Task: estimate the GGA-PBEsol result for La-123 (Ba₂LaCu₃O₇) ((001) plane strained biaxially by -1%).
Answer: cell volume per atom 13.4 Å³ per atom

Task: estimate the SevenNet-l3i5 (machine-learned potential) result for 8H-ZnS.
Answer: cell volume per atom 20.2 Å³ per atom
Experimentally, it has a volume of 19.71 Å³/atom (8-layer polytype, diffraction).

Q: What does MACE-MPA-0 (machine-learned potential) give for Au4SrP2 (space group R-3m)?
A: The cell volume per atom is 20.4 Å³ per atom.

Task: estimate the GGA-PBEsol result for InBSb2 (space group P-4m2).
Answer: cell volume per atom 25.4 Å³ per atom

Q: What does PBE+D3(BJ) give for Zn2SSe (space group R3m)?
A: The cell volume per atom is 21.2 Å³ per atom.

Q: What does GGA-PBE give for Y₃AlN₄ (space group R3̄m)?
A: The cell volume per atom is 13.2 Å³ per atom.

Q: What does PBE+D3(BJ) give for SnC₇ (space group P6̄m2)?
A: The cell volume per atom is 12.3 Å³ per atom.

Q: What does r²SCAN give for NiAs-type NbS?
A: The cell volume per atom is 15.9 Å³ per atom.
When NbS (P63/mmc) is measured, the volume is 15.42 Å³/atom (diffraction).

Task: estimate the DFT-LDA result for delta-V₂O₅ (space group C2/c).
Answer: cell volume per atom 9.7 Å³ per atom
In the lab, V2O5 (Pmmn) shows a volume of 12.80 Å³/atom (292 K, diffraction).

Task: estimate the MACE-MPA-0 (machine-learned potential) result for Cd₄Hg₂SeTe₅ (space group P3m1) ((0001) plane strained biaxially by +2.4%).
Answer: cell volume per atom 36.9 Å³ per atom

Q: What does MACE-MPA-0 (machine-learned potential) give for K₂HgSnI₆ (space group P4/mmm)?
A: The cell volume per atom is 46.0 Å³ per atom.

Q: What does GGA-PBEsol give for W₃MoGeSi₇ (space group Imm2)?
A: The cell volume per atom is 13.6 Å³ per atom.